crystal & space group & case & functional & remark & result & measured \\
\hline
wurtzite GaAs & P63mc & - & HSE06+D3(BJ) & - & theoretical band gap 1.41 eV & GaAs (phase not stated): band gap = 1.43 eV (near room temperature) \\
CoNi2Si6 & #71 & +2% uniaxial strain along [010] & r2SCAN & - & density of states within about 0.2 eV of the Fermi level 0.126 states/eV per atom; energy relative to the unstrained cell 1.853 meV/atom; uniaxial stress, positive in tension 2.598 GPa & - \\
K3OCl & Pm-3m & - & PBEsol & - & volume 26.6 Å³ per atom & - \\
ZrSi3O8 & #65 & - & LDA & - & volume 8.8 Å³ per atom & - \\
ordered Hf0.25Zr0.75O2 & #38 & -4.5% uniaxial strain along [001] & PET-MAD-S 1.6 (machine-learned potential) & - & volume 10.8 Å³ per atom & - \\
indium monotelluride & #225 & +1% biaxial strain in the (001) plane, other dimensions held & SevenNet-0 (machine-learned potential) & without LO-TO splitting & highest zone-center phonon 50 cm⁻¹ & - \\
cesium copper trichloride & #20 & +1% biaxial strain in the (001) plane & SevenNet-0 (machine-learned potential) & - & energy relative to the unstrained cell 0.458 meV/atom; mean in-plane stress, positive in tension 0.248 GPa & - \\
germanium & #96 & +0.75% uniaxial strain along [110] & PBE & - & lattice constant a 6.033 Å; lattice constant c 7.154 Å; density 5.559 g/cm³; mean distance to the nearest neighbour 2.523 Å; shortest distance from Ge to its first shell of neighbours 2.523 Å; longest distance from Ge to its first shell of neighbours 2.554 Å & Ge (γ, tP12, P43212): density = 5880 kg/m³ (metastable, decompressed from high pressure); unstrained Ge (γ-Ge, tetragonal, P43212): a = 5.93, c = 6.98 Å (decompressed from β-Ge) \\
zincite (zinc oxide) & - & +1% uniaxial strain along [1-100] & Tersoff (force field) & without LO-TO splitting & highest zone-center phonon 676 cm⁻¹ & ZnO (P63mc): highest zone-centre phonon = 552 cm⁻¹ (the silent B1 mode, at 10 K, by inelastic neutron scattering, on a single crystal) \\
Sb2Se2Te & - & sheet & r2SCAN & doubtful & ionization energy 5.18 eV & - \\
CaNi4Si & P6/mmm & - & PBE & - & largest spin moment on one atom 0.000 μB & - \\
ordered SnS0.5Se0.5 & #26 & - & rev-vdW-DF2 & - & formation energy -0.53 eV per atom & - \\
rock-salt silicon carbide & #225 & - & rev-vdW-DF2 & - & density of states within about 0.2 eV of the Fermi level 0.149 states/eV per atom; energy relative to the P3m1 structure -87.49 meV/atom; mean Fermi velocity 4.768 10⁵ m/s & - \\
WHfO4 & #65 & - & r2SCAN & - & theoretical band gap 0.00 eV & - \\
CdHgAsCl & P3m1 & at 1 GPa & LDA & - & density of states within about 0.2 eV of the Fermi level 0.179 states/eV per atom & - \\
MgBa2TeO6 & Fm-3m & - & PBE & - & bulk modulus 112 GPa & - \\